crystal; symmetry; case; experimental value; method; result
O4 Se1 V1; P2_1/c, #14; -; a = 4.017, b = 9.788, c = 8.001 Å (on the paper's own axes); PBE+U; "lattice constant a 3.932 Å; lattice constant b 10.02 Å; lattice constant c 8.207 Å; β of the conventional cell 98.50 °"
La1 Ru3 Si2; P6/mmm, #191; -; La1 Ru3 Si2 (P63/m): volume = 16.55 Å³/atom (diffraction); DFT (PBEsol); volume 16 Å³ per atom
S7 Se1 Sn2 Zr2; P3m1, #156; under 1 GPa; -; r2SCAN+D3(BJ); hole mass (harmonic mean over directions) 0.336 m_e
Cd1 Te2 Zn1; P-4m2, #115; -; -; hybrid DFT (HSE06); calculated band gap 2.0 eV